Calculated properties

CuNbN2 (R-3m)
functional: SCAN
computed band gap: 0.46 eV
experiment: optical gap = 1.3 eV (optical absorption onset)

potassium yttrium pyrophosphate (No. 14)
functional: HSE06
computed least direct gap: 7.06 eV

BaIn$_2$Sb$_2$ (No. 166)
functional: r2SCAN+rVV10
shear modulus: 23 GPa
Young's modulus: 58 GPa

Li$_2$MnScCrO$_5$ (No. 9)
functional: r2SCAN
computed band gap: 2.10 eV

Ag3ScZrTe5 (C2/m)
functional: r2SCAN+rVV10
formation energy: -0.61 eV/atom

F4NaRh (Pnna, no. 52)
functional: r2SCAN
density: 4.15 g/cm³
energy above competing phases: 42 meV/atom
cohesive energy: 3.87 eV/atom

Mg$_7$NiMn$_6$O$_{14}$ (No. 148)
functional: r2SCAN+U
shear modulus: 98 GPa
Young's modulus: 245 GPa

BaSr3Fe6O12Te2 (C2/m)
functional: r2SCAN
volume: 20.0 Å³/atom